Y2NiAl4Ge2 (I4/mmm): theory against experiment

Lattice constant c: calculated: DFT-r2SCAN 19.31 Å; DFT-PBEsol 19.21 Å | measured: 19.356 Å (polycrystal, powder XRD)
Lattice constant a: calculated: DFT-r2SCAN 4.129 Å; DFT-PBEsol 4.109 Å | measured: 4.137 Å (polycrystal, powder XRD)